DFT results

Within DFT-LDA, MgGa2 in R32 is found to have an atomic volume of 18.3 A^3/atom. As measured, MgGa2 (P63/mmc) has a volume of 19.01 Å³/atom (diffraction).
Within r²SCAN-L, Ti2WAl in P4/mmm is found to have an atomic volume of 16.1 A^3/atom.
Within r²SCAN+SOC, half-Heusler TiPtGe is found to have an atomic volume of 17.5 A^3/atom.
cubic SrTiO3 in Pm-3m was studied in r2SCAN meta-GGA (remark: doubtful: two programs disagree under PBEsol), where its lowest optical-branch frequency at the BZ center (negative for an imaginary mode) equals -84.38 1/cm.
Within r2SCAN meta-GGA, Sc3CoAl3Ge2 in P-62m is found to have a mean density of states in a window of roughly ±0.2 eV centred on EF of 0.296 states/eV per atom.
Within PET-OMat-S (machine-learned potential), Ta2Ru2PtCo3 in C2/m is found to have a K0 of 238 GPa.
ordered In0.25Ga0.25Al0.5Sb in P-4m2 was studied in PET-MAD-S 1.6 (machine-learned potential), where its K0 equals 48 GPa.
Ba6Se3TeS2 in C2/m was studied in r2SCAN meta-GGA, where its E_form equals -2.34 eV per atom.
Y6Co4NiPd in I4/mmm (uniaxially strained by +1.2% along [100]) was studied in DFT (PBEsol) (remark: without LO-TO splitting), where its ω_max(Γ) equals 201 1/cm.
Within HSE06 hybrid DFT, SiGe5P8 in Cc is found to have an atomic volume of 21.5 A^3/atom.
Cd2Hg2S3Te in Pc was studied in TM, where its calculated energy band gap equals 0.38 eV.
Within DFT-LDA, L21 ZrNi2Sn (with the lattice vectors of NbNi2Sn) is found to have a magnetization M of 0.00 Bohr magnetons per atom.
BaTa2P2 in I4/mmm (with the lattice vectors of BaV2P2) was studied in r²SCAN+SOC, where its calculated energy band gap equals 0.00 eV.
Within PET-OMAD-S (machine-learned potential), YSc4GaN6 in P-3m1 is found to have an atomic volume of 11.4 A^3/atom.
CoIr7 in Fm-3m was studied in vdW-DF2 (remark: doubtful: it includes the strain energy of another functional's geometry), where its E_form equals 0.15 eV per atom.
Within r2SCAN meta-GGA, Li6SbO5I in F-43m is found to have an E_form of -1.84 eV per atom.
Within rVV10, Bi3SbS3Te3 in Pm is found to have a calculated direct band gap of 0.357 eV.
SrCa2Au3 in P4/mmm was studied in r²SCAN+SOC, where its mean density of states in a window of roughly ±0.2 eV centred on EF equals 0.611 states/eV per atom.
Within HSE06 hybrid DFT, ordered Mg0.25Cd0.25Zn0.5Se0.5S0.5 in C2 is found to have an average distance from Se to its 4 nearest neighbors of 2.538 Å and an average distance from S to its 4 nearest neighbors of 2.433 Å.
Within HSE06 hybrid DFT, SrPb4S5 in Immm is found to have an E_form of -0.92 eV per atom.
LiLaScCd in F-43m was studied in DFT (PBEsol), where its E_form equals -0.06 eV per atom.
Within rVV10, Mg2Y2Au2AgZn in P-4m2 (with the lattice vectors of Mg2Sc2Au2AgZn) is found to have a calculated energy band gap of 0.00 eV.
Sn7Ge3PbSi in P3m1 (at 4.5 GPa) was studied in r²SCAN+SOC, where its mean density of states in a window of roughly ±0.4 eV centred on EF equals 0.058 states/eV per atom.
ordered In0.5Ga0.5P0.5Sb0.25As0.25 in P2 was studied in r2SCAN meta-GGA, where its calculated energy band gap equals 0.29 eV.
β-cristobalite-type GeO2 in I-42d was studied in HSE06 hybrid DFT, where its calculated density equals 3.493 g/cc, its avg. NN distance rNN equals 1.737 Å, its lattice constant a equals 5.121 Å, its unit-cell parameter c equals 7.586 Å and its ⟨dNN⟩ (Ge site, 4-fold coordination) equals 1.737 Å. In experiments on GeO2 (amorphous, glass), the density is 3.65 g/cm³.
Within DFT (PBEsol), LiScNiSi in F-43m (+2.4% (001) biaxial strain, out-of-plane dimension fixed) is found to have an E(ε) − E(0) of 11.93 meV per atom and a mean biaxial stress (tension positive) of 5.967 GPa.
Within r2SCAN meta-GGA, SrHfV2O8 in C2/m (+1.5% strain along [001], no Poisson relaxation) (remark: without LO-TO splitting) is found to have an ω_max(Γ) of 970 1/cm.
Within DFT (PBEsol), Ga3Sb2As in P-1 is found to have a calculated energy band gap of 0.00 eV.
Within HSE06 hybrid DFT, CdZnHg2Se3Te in Cm is found to have a calculated energy band gap of 0.41 eV.
Cd3Be2SeTe4 in I-4m2 was studied in DFT (PBEsol), where its atomic volume equals 27.7 A^3/atom.
Co2SiGe2 in P-3m1 was studied in HSE06 hybrid DFT, where its E_form equals 0.02 eV per atom.
Within PBEsol+SOC, L21 Co2FeAl (uniaxially strained by -2.4% along [001]) is found to have a mean density of states in a window of roughly ±0.2 eV centred on EF of 0.317 states/eV per atom, a highest spin moment of any atom of 2.692 Bohr magnetons and a largest absolute orbital contribution to an atom's magnetic moment of 0.051 Bohr magnetons. Measurements on CoFe0.5Al0.5 (Pm-3m) find an ordered moment of 2.68 μB (film, 10 nm, for Fe, 300 K, XMCD sum rules).